Simulation summary

formula & symmetry & case & functional & result & experiment \\
\hline
LaRh4Sn6 & I-42m, tetragonal & - & HSEsol & computed energy band gap 0.0 eV & - \\
Heusler MnCo2Sn & - & - & PET-OMat-S (machine-learned potential) & volume per atom 13 Å³/atom & volume 13.57 Å³/atom (diffraction) \\
Ti3Ir2Ga3 & P-62m, hexagonal & neutral Ga_Ti, 24-site supercell & r2SCAN+SOC & D(E) averaged from about 0.4 eV below to about 0.4 eV above E_F 0.436 states/eV per atom & - \\
ramsdellite TiO2 & Pnma, orthorhombic & Li_Ti, 1 out of 8 & r2SCAN & cell spin magnetic moment 3 μB; maximum site-projected spin moment 1.010 μB & - \\
Al2MnWO8 & Cmmm, orthorhombic & (100) facet, film 9.3 angstroms in thickness & TASK & maximum site-projected spin moment 3.946 μB & - \\
Au6Ag & P4/mmm & - & vdW-DF3-opt2 & D(E) averaged from about 0.4 eV below to about 0.4 eV above E_F 0.253 states/eV per atom & - \\
Ru3AuAl4 & Pmmm, orthorhombic & Ga_Al (next to 6 Al and 8 Ru), 1 out of 16 & r2SCAN+SOC & D(E) averaged from about 0.4 eV below to about 0.4 eV above E_F 0.247 states/eV per atom & - \\
Ti3FeS6 & P-31c, trigonal & neutral Fe_Ti (site 2 of 2), 40-site supercell & PBEsol+DMFT & largest screened d-shell local moment in the paramagnetic phase 3.088 μB; largest instantaneous d-electron local moment 3.213 μB & - \\